First-principles data

Crystal & Space group & System & Functional & Remark & Atomic volume [Å³ per atom] & experimental value \\
\hline
BaPdO3 & P63mc & - & WC & - & 14.7 & - \\
InGaS$_3$ & P6$_3$/mmc, no. 194 & - & r2SCAN+D3(BJ) & - & 20.9 & - \\
BaCa$_3$Pd & Pm-3m, no. 221 & - & PET-OMAD-S (machine-learned potential) & - & 36.9 & - \\
Sc$_2$S$_3$ & R-3, no. 148 & - & AM05 & - & 21.3 & - \\
CaSi$_2$ & P4$_3$32, no. 212 & - & r2SCAN & - & 21.4 & CaSi2 (P-3m1): volume 22.25 Å³/atom (diffraction) \\
ordered V$_5$In$_{0.5}$Ga$_{0.5}$ & C2/m, no. 12 & +1% equibiaxial strain in (100) & PBEsol & - & 13.8 & - \\
Cs$_4$OI$_2$ & I4/mmm, no. 139 & - & r2SCAN & - & 47.7 & - \\
H3SBr & R3m & -3% uniaxial strain along [1-100] & r2SCAN+D4 & doubtful: it relaxed to a cell whose proportions differ from the given one's by over 8% & 15.1 & - \\
Ti$_3$Ni & P4/mmm, no. 123 & - & PBEsol & - & 14.7 & - \\
Zr$_6$N$_2$O & P-31m, no. 162 & - & PBEsol & - & 15.9 & - \\
Hf$_3$ScTi$_4$Sb$_4$ & I4mm, no. 107 & - & r2SCAN & - & 20.2 & - \\
IrGaAl2 & Cmcm & - & HISS & - & 15.0 & - \\